First-principles data

HfZr7Si10Se2 (space group Amm2); r²SCAN; decomposition energy (negative if stable) 9 meV per atom; total density of states (TDOS) at E_F 0.26 per eV per atom
OsC2O2I2 (space group P-1); r2SCAN+rVV10; E_form -0.6 eV/atom
LaMgSn (space group Pnma, orthorhombic); r²SCAN; D_calc 5.50 g cm⁻³; decomposition energy (negative if stable) 7 meV per atom; cohesive energy E_c 3.67 eV/atom; total density of states (TDOS) at E_F 0.44 per eV per atom
ThCuAl (space group P6₃/mmc, hexagonal); r²SCAN; D_calc 8.24 g cm⁻³; decomposition energy (negative if stable) 79 meV per atom; cohesive energy E_c 4.77 eV/atom; total density of states (TDOS) at E_F 0.96 per eV per atom
La2SiO5 (space group P21/c); an estimate of Ce³⁺'s light (PBEsol ΔSCF and a learned potential's force constants, scaled to measurement); est. Ce(III) 5d-to-4f transition energy in emission 3.41 eV
Ti19N21 (space group Cm); r²SCAN; magnetic moment 0.0 μB/atom
(0001)-oriented Sn₄SbTe₂ surface (space group R3̄m, rhombohedral); PBEsol; surface energy per unit area 0.1 J m-2
tetragonal gamma-lithium aluminum oxide; r²SCAN; shear modulus G 55 GPa; modulus of elasticity 139 GPa
(010)-oriented CuAu₂Hg₂ surface (space group Cmmm, orthorhombic); r²SCAN; surface energy per unit area 0.5 J m-2
Ca4EuO(BO3)3 (space group Cm), neutral B vacancy, B-rich; r²SCAN; formation energy 8.8 eV
scandia (Sc₂O₃) (space group Pbcn, orthorhombic), (100)-oriented surface; r²SCAN; surface energy per unit area 1.3 J m-2
(001)-oriented Fe₂Zn surface (space group C2/m, monoclinic); r²SCAN; surface energy per unit area 0.9 J m-2
LaPdAsO (space group R3̄m, rhombohedral); r²SCAN; D_calc 7.26 g cm⁻³; decomposition energy (negative if stable) 67 meV per atom; cohesive energy E_c 5.43 eV/atom; total density of states (TDOS) at E_F 0.31 per eV per atom
Rb₂Sn₂O₃ (space group R3̄m, rhombohedral); HSE06; calculated bandgap 1.6 eV
CdS₂ (space group P2₁/c, monoclinic); r2SCAN+rVV10; E_form -0.5 eV/atom
Ta₂₇C₂₆O (space group Fm3̄m, cubic), non-spin-polarized; r²SCAN; E_form -0.7 eV/atom